When CaMn2HfO6 (R3) is calculated with r²SCAN+U, the E_above_hull is 72 meV atom⁻¹, the mass density is 6.07 g cm⁻³ and the formation energy with SOC is -2.826 eV per atom.
We ran r²SCAN+rVV10 shifted to the HSE06 gap on CsGdTe2 (R-3m, #166) and found that its theoretical absorption edge offset above Eg is 0.39 eV, its photon energy hν at the 10 per micron onset of direct absorption is 2.73 eV, its α_direct at λ = 589 nm is 0.28 per μm and its ideal solar cell efficiency for a 0.5 μm thick absorber with direct absorption only is 14.3 %.
We ran r²SCAN+rVV10 on C10H12CuN2O8S2 (P21/c, #14) and found that its me* is 24.00 m_e.
We ran r²SCAN on TaNbMnRu (P4mm, #99) and found that its real part of the relative permittivity at 633 nm is 13 and its imaginary relative permittivity (2nk) at 633 nm is 27.
We ran HSE on AgRh5Se8 (F-43m) and found that its theoretical energy band gap is 0.0 eV.
When Fe2CrO5 (Cmcm, #63) is calculated with HSE, the theoretical energy band gap is 2.1 eV.
When Ti2VGa3 (Immm, #71) is calculated with r²SCAN, the Ga 4p PDOS per atom integrated over occupied states is 2.5 and the occupied Ga 4p band center relative to the Fermi level is -2.98 eV.
When LaMgN3 (P-1) is calculated with r²SCAN, the Vzz at the La nucleus is 9.93 ×10²¹ V/m², the quadrupole asymmetry parameter for lanthanum is 0.73, the abs(CQ) for La is 49.5 MHz, the highest NQR transition frequency for La is 9.99 MHz, the Vzz at the Mg nucleus is 0.92 ×10²¹ V/m² and the quadrupole asymmetry parameter for magnesium is 0.37.
We ran r²SCAN on CsHgBe2F8 (C2/m, #12) and found that its highest spin moment in any atom-centred sphere is 0.30 μB.
When Fe5IrSi2 (P-4m2, #115) is calculated with r²SCAN, the theoretical energy band gap is 0.0 eV.
We ran HSE on AgBiF4 (P4/mmm) and found that its theoretical min. direct gap is 3.91 eV, its theoretical Eg^SOC is 3.27 eV and its theoretical minimum vertical band gap in the presence of SOC is 3.33 eV.
When CoS2 (C2/m, #12) is calculated with HSE, the theoretical energy band gap is 0.0 eV. As measured, CoS2 (Pa-3) has a band gap of 0 eV (a metal, no gap).